First-principles data

beta-iron disilicide was studied in DFT-PBEsol (remark: doubtful), where its hole mass (harmonic mean over directions) equals 0.250 m_e. Measurements on it find a hole mass of 0.9 m_e (multi-band fit to Udono's measured conductivity).

Within DFT-r2SCAN, BeHg3Te4 [R3m, No. 160] is found to have an elastic constant C44 of 14.75 GPa, a Poisson's ratio (Hill average) of 0.340, a longitudinal speed of sound in a polycrystal of 2.968 km/s, a transverse speed of sound in a polycrystal of 1.461 km/s and an elastic Debye temperature of 153.4 K.

ZnRh2Ba2 [R-3m, No. 166] (under biaxial strain of -0.8% in the (10-10) plane) was studied in DFT-PBEsol, where its volume equals 31.6 Å³/atom.

YSnGe [P63/mmc] was studied in r2SCAN+SOC (remark: doubtful), where its density of states within about 0.2 eV of the Fermi level equals 0.482 states/eV per atom.

CoIr3 [Pm-3m] (-1.2% biaxial strain in the (001) plane) was studied in DFT-r2SCAN, where its volume equals 13.2 Å³/atom.

thiourea (CH4N2S) phase VI (1.5 GPa) was studied in r2SCAN+D3(BJ), where its hole mass (harmonic mean over directions) equals 1.770 m_e.

Within TM, SrPd2CdAl [I-4m2] (on the lattice of SrPd2GaAl) is found to have a density of states within about 0.2 eV of the Fermi level of 0.439 states/eV per atom.

Zr2LaNaO6 [R3, No. 146] (under uniaxial strain of -1.5% in the [1-100] direction) was studied in DFT-HSE06, where its mean transverse strain equals 0.486 %.

In2NaBr3 [Immm, No. 71] (Imm2 configuration) was studied in DFT-HSE06, where its calculated band gap equals 2.32 eV.

Within DFT-PBEsol, Pb2ReMnNd2 [P-4m2, No. 115] is found to have a volume of 24.2 Å³/atom.

Within MACE-MPA-0 (machine-learned potential), CdSn2Pb2S5 [R3m, No. 160] is found to have a volume of 25.0 Å³/atom.

Within HSE12s, C4OS5 [Pc, No. 7] (8 GPa) is found to have a calculated band gap of 1.80 eV.